crystal	symmetry	system	experiment	theory	remark	calculated band gap [eV]
K2NiF4-type Ca2SiO4	#139	-	-	DSH	-	7.8
Ca5P8	C2/m	-	-	DSH	-	2.0
ordered Mo0.5W0.5Co2Ni	#65	-	-	HSE12+SOC	-	0.0
KHCl2	#166	in the KHBr2 lattice	-	r²SCAN+D3(BJ)	-	5.9
TaZrCN	#166	in the TaNbCN lattice	-	DFT (PBEsol)	-	0.0
Hg4SnTe4Se	Cm	-	-	hybrid DFT (HSE06)	-	0.8
Zn3N2	#69	-2.4% [001] uniaxial strain	Zn3N2 (Ia-3): band gap = 0.99 eV (film, optical gaps extrapolated to remove the Moss-Burstein shift)	hybrid DFT (HSE06)	doubtful	0.3
TiSnO4	#119	-	-	DFT (PBEsol)	-	2.4